crystal & symmetry & system & method & remark & result & experiment \\
\hline
Fe2PtB2 & P4/mbm & - & r2SCAN & doubtful & lowest optical-branch frequency at the BZ center (negative for an imaginary mode) 80.91 cm-1 & - \\
SnS2 (tin disulfide) & - & nanosheet & rev-vdW-DF2 & - & orientationally averaged effective hole mass (harmonic average) 0.466 m_0 & - \\
KLiZnTe2 & I-4m2 & - & PET-OMAD-S (machine-learned potential) & - & K0 23 GPa & - \\
Ta2Mn3Al & P4/mmm & -3.6% (110) biaxial strain, out-of-plane dimension fixed & PBEsol+DMFT & - & maximum long-time d-shell magnetic moment in the paramagnetic phase 0.610 μB; largest instantaneous d-shell magnetic moment 1.921 μB; quasiparticle mass enhancement 1/Z 1.557 & - \\
Ca2In3Cu2 & C2/m & - & AM05 & doubtful: it includes the strain energy of another functional's geometry & formation energy from the elements -0.24 eV per atom & - \\
CdPb4S4Se & R3m & +1.5% axial strain in the [11-20] direction & SevenNet-0 (machine-learned potential) & - & strain-induced change in total energy 0.700 meV atom⁻¹; uniaxial stress (+ tensile, − compressive) 0.570 GPa & - \\
NbWCoCu & Pmm2 & - & PBEsol & - & lowest optical-branch frequency at the BZ center (negative for an imaginary mode) 46.54 cm-1 & - \\
Cd4Zn2S3Te3 & Cm & (001) in-plane biaxial strain of +0.5% & GW (G0W0 from r2SCAN) & - & calculated direct band gap 1.157 eV & - \\
CdSiN2 & I-42d & (001) in-plane biaxial strain of +2.4% & HLE17 & - & average electron effective mass 0.31 m_0 & - \\
CoNi2CuSn4 & P3m1 & +2.25% [0001]/[11-20] shear strain & PBEsol & - & calculated Eg 0.00 eV & - \\
Ta2GaCl6 & C2/m & -1.5% biaxial strain in the (001) plane, other dimensions held & LDA & - & DOS near EF (about ±0.2 eV) 0.182 states/eV per atom & - \\
RbLi2CrO4 & I-42m & spins ferromagnetic & r2SCAN & - & largest on-site spin moment 0.969 μB & - \\
cubic antiperovskite Ca3GeO & - & under an applied pressure of 3 GPa & HSE06 & - & calculated direct band gap 0.464 eV; median ħω of optical transitions 3.225 eV & Ca3GeO (Imma) at ambient pressure: band gap = 0.8 eV (powder, diffuse reflectance) \\
AlAuB4 & P6/mmm & - & LDA & - & DOS near EF (about ±0.2 eV) 0.136 states/eV per atom & - \\
MgZnSSe & Pm & - & GW (G0W0 from r2SCAN) & - & calculated Eg 3.63 eV & - \\
C6N6Se3 & P21/m & - & LDA & - & orientationally averaged effective hole mass (harmonic average) 0.691 m_0 & - \\